{"compound": "hexagonal CdTe", "method": "PBE+D3", "elastic tensor component C13 [GPa]": 26.87, "elastic tensor component C33 [GPa]": 65.56, "elastic tensor component C44 [GPa]": 10.13, "Voigt-Reuss-Hill Poisson ratio ν_VRH": 0.360, "polycrystalline P-wave velocity [km/s]": 3.107, "aggregate shear-wave velocity VS [km/s]": 1.454, "experiment": "CdTe (F-43m): longitudinal speed of sound 3.08 km/s; CdTe (zincblende, F-43m): Poisson's ratio 0.41, transverse speed of sound 1.7 km/s (300 K)"}
{"compound": "ordered GaTe₀.₅Se₀.₅", "space_group": "P-3m1", "method": "PBE+D3(BJ)", "elastic tensor component C13 [GPa]": 10.70, "elastic tensor component C33 [GPa]": 37.75, "elastic tensor component C44 [GPa]": 10.26, "Voigt-Reuss-Hill Poisson ratio ν_VRH": 0.242}
{"compound": "SrGa₂", "space_group": "P6/mmm", "method": "DFT (r2SCAN)", "elastic tensor component C13 [GPa]": 17.88, "elastic tensor component C33 [GPa]": 76.20, "elastic tensor component C44 [GPa]": 29.48, "Voigt-Reuss-Hill Poisson ratio ν_VRH": 0.195, "polycrystalline P-wave velocity [km/s]": 4.438, "aggregate shear-wave velocity VS [km/s]": 2.732}
{"compound": "ZrTaC₂", "space_group": "P4/mmm", "method": "DFT-PBE", "elastic tensor component C13 [GPa]": 111.4, "elastic tensor component C33 [GPa]": 615.0, "elastic tensor component C44 [GPa]": 180.5, "Voigt-Reuss-Hill Poisson ratio ν_VRH": 0.204, "polycrystalline P-wave velocity [km/s]": 7.264, "aggregate shear-wave velocity VS [km/s]": 4.428}
{"compound": "hexagonal close-packed Mg", "method": "DFT-PBE", "elastic tensor component C13 [GPa]": 22.86, "elastic tensor component C33 [GPa]": 68.26, "elastic tensor component C44 [GPa]": 19.10, "Voigt-Reuss-Hill Poisson ratio ν_VRH": 0.284, "polycrystalline P-wave velocity [km/s]": 5.907, "aggregate shear-wave velocity VS [km/s]": 3.246, "experiment": "C13 21 GPa (hcp, 298 K), C33 61.35 GPa (single crystal, 300 K), C44 16.39 GPa (hcp, single crystal, 298 K), Poisson's ratio 0.291, longitudinal speed of sound 5.77 km/s (drawn, annealed), transverse speed of sound 3.05 km/s (polycrystal, 295 K)"}
{"compound": "ZnSiN2", "space_group": "P3m1", "method": "DFT-PBEsol", "elastic tensor component C13 [GPa]": 93.10, "elastic tensor component C33 [GPa]": 402.1, "elastic tensor component C44 [GPa]": 73.48, "Voigt-Reuss-Hill Poisson ratio ν_VRH": 0.282, "polycrystalline P-wave velocity [km/s]": 8.036, "aggregate shear-wave velocity VS [km/s]": 4.426}
{"compound": "CdZn3SSe3", "space_group": "R3m", "method": "DFT-PBEsol", "elastic tensor component C13 [GPa]": 42.10, "elastic tensor component C33 [GPa]": 110.5, "elastic tensor component C44 [GPa]": 21.66, "Voigt-Reuss-Hill Poisson ratio ν_VRH": 0.328, "polycrystalline P-wave velocity [km/s]": 4.318, "aggregate shear-wave velocity VS [km/s]": 2.183}
{"compound": "LiAsO₂", "space_group": "R-3m", "method": "DFT-PBE", "elastic tensor component C13 [GPa]": 43.37, "elastic tensor component C33 [GPa]": 150.1, "elastic tensor component C44 [GPa]": 31.93, "Voigt-Reuss-Hill Poisson ratio ν_VRH": 0.297, "polycrystalline P-wave velocity [km/s]": 5.998, "aggregate shear-wave velocity VS [km/s]": 3.220}